SCAN+rVV10 predicts that AlGaSe5 (space group I-4) has an atomic volume of 24.5 Å^3/atom.

WC gives ScNi4Ga (space group F-43m) an atomic volume of 12.5 Å^3/atom.

r²SCAN+SOC gives NbTa4W5 (space group P4/mmm) a density of states within about 0.2 eV of the Fermi energy of 0.698 states/eV per atom.

PET-OMAD-S (machine-learned potential) gives BaCa2As2 (space group P-3m1) (remark: without LO-TO splitting) a maximum zone-center phonon frequency (no LO-TO splitting) of 205 cm⁻¹.

r²SCAN+D3(BJ)-ATM predicts that Ge3In4O14Si (space group R-3m) has an electron effective mass m* of 0.25 m0.

AM05 predicts that ClSbSr2 (space group R-3m) has a θD from elastic constants of 194.1 K.

SG4 predicts that Zn2SnS4 (space group I-42m) has an electron effective mass m* of 0.23 m0.

SCAN gives Ag3Te2 (space group P4mm) an atomic volume of 24.4 Å^3/atom.

MN15 gives VF4 (space group P21/c) a theoretical band gap Eg of 5.66 eV.

PET-OMAD-S+D3(BJ) (machine-learned potential) predicts that Al2InN4Y (space group I-4) ((001) biaxial strain, ε = +1.5%) has a lowest q = 0 optical phonon frequency ν_opt (minus sign if imaginary) of 146.9 cm⁻¹.

GGA-PBEsol gives Cd6SSeTe4 (space group C2) (remark: doubtful: it relaxed to a cell whose proportions differ from the given one's by over 8%) an atomic volume of 27.9 Å^3/atom.

MACE-MPA-0 (machine-learned potential) gives AuCa2Ga3 (space group Cm) (ε_[001] = -0.8%, uniaxial) a ΔE vs. the undeformed cell of 0.264 meV atom⁻¹ and a uniaxial stress (tension positive) of -0.491 GPa.

PET-OMat-S (machine-learned potential) gives SiTi6Zn (space group P-6m2) (remark: without LO-TO splitting) a maximum zone-center phonon frequency (no LO-TO splitting) of 320 cm⁻¹.

GGA-PBEsol gives Ba2H5Ir (space group I4mm) a lowest q = 0 optical phonon frequency ν_opt (minus sign if imaginary) of 85.56 cm⁻¹.

GGA-PBEsol gives Cs2CoClF5 (space group I4mm) (remark: doubtful) an atomic volume of 20.7 Å^3/atom.

PET-MAD-S 1.6 (machine-learned potential) predicts that Cu2GaRh (space group P4/mmm) has a bulk modulus B0 of 159 GPa.

GLLB-SC predicts that germanium carbide (space group R-3m) ((10-10) biaxial strain, ε = +3%) has a theoretical Eg (direct) of 1.616 eV.

HISS gives C4Mo3N2Ti3 (space group P4mm) a density of states within about 0.4 eV of the Fermi energy of 0.328 states/eV per atom.

PET-OMat-S (machine-learned potential) gives AsGa2Sb (space group R3m) (2/2 SL) a directionally averaged lattice thermal conductivity κL at 300 K of 13.40 W m-1 K-1, a κph(300 K) perpendicular to the c axis of 14.91 W m-1 K-1, a c-axis lattice thermal conductivity at 300 K of 10.39 W m-1 K-1 and a direction-averaged lattice contribution to the thermal conductivity at 300 K with every element isotopically pure of 13.62 W m-1 K-1.

GGA-PBEsol gives Br4PbSr (space group P4/mmm) a bulk modulus B0 of 34 GPa.

GGA-PBEsol predicts that silver tetrathiophosphate (space group Pmn2_1) ((100) biaxial strain, ε = +1%) (remark: doubtful) has a mean clamped-ion dielectric constant of 7.853 and a direction-averaged n(0) of 2.802.

HISS+SOC predicts that Al2GaInP2Sb2 (space group Pm) has a harmonic average of the effective mass of holes over crystal directions of 0.240 m0, a Hill shear modulus of 40.25 GPa, an E_VRH of 101.4 GPa, a highest Γ-point phonon frequency of the simulation cell of 447.1 cm⁻¹, an E_mix (ref. GaAlPSb and InAlPSb, both Pmc21) of 11.17 meV atom⁻¹ and a Voigt-Reuss-Hill Poisson ratio ν_VRH of 0.260.

r²SCAN predicts that GaPtScY (space group Amm2) has a heat of formation of -1.01 eV per atom.

PET-OMat-S (machine-learned potential) predicts that CrC4 (space group P4/mnc) has an atomic volume of 9.2 Å^3/atom.

DFT-LDA predicts that CuPSSi (space group R3m) (keeping the CuSiAsS lattice) (remark: doubtful: the gap is so narrow that the bands may be crossed or inverted) has a theoretical band gap Eg of 0.09 eV.

r²SCAN predicts that Mo2V3 (space group R-3m) (ε_[0001] = -0.75%, uniaxial) has an average strain perpendicular to the loading direction of 0.292 %.

rVV10 gives PbSnTeSe (space group P21/m) (+3.6% shear strain between [100] and [010]) a ΔE vs. the undeformed cell of 3.655 meV atom⁻¹ and a τ of 0.994 GPa.

LAK gives cubic antiperovskite Mg3NSb ((001) biaxial strain, ε = +0.8%) an atomic volume of 16.6 Å^3/atom.

r²SCAN gives ceria (cerium dioxide) an atomic volume of 13.4 Å^3/atom. As measured, it has a volume of 13.18 Å³/atom (298 K, diffraction).

HSEsol predicts that Ge9Sn5 (space group R3m) has a theoretical band gap Eg of 0.00 eV.

PBEsol+D3(BJ) gives ZnTe (space group F-43m) (+2.4% uniaxial strain along [001], other dimensions held) a ΔE vs. the undeformed cell of 3.578 meV atom⁻¹ and a uniaxial stress (tension positive) of 1.843 GPa.

r²SCAN+D4 gives AuBr3Cs4 (space group Cmmm) a harmonic average of the effective mass of holes over crystal directions of 2.279 m0.